At the r2SCAN level, monoclinic NbP2 [No. 12] (ε_biax = -0.5% in the (001) plane) shows a V/N of 16.0 Å3/atom.
According to HSE06, rhombohedral Mo6Ta [No. 166] (remark: without LO-TO splitting) has an ω_max(Γ) of 244 cm⁻¹.
At the PBEsol level, Ti4TaRh3 [P4/mmm] shows a formation energy per atom of -0.59 eV/atom.
According to r2SCAN, Ba2CaWO6 [Fm-3m] (remark: without LO-TO splitting) has an ω_max(Γ) of 841 cm⁻¹. In experiments on it, the highest zone-centre phonon is 838 cm⁻¹ (powder, Raman).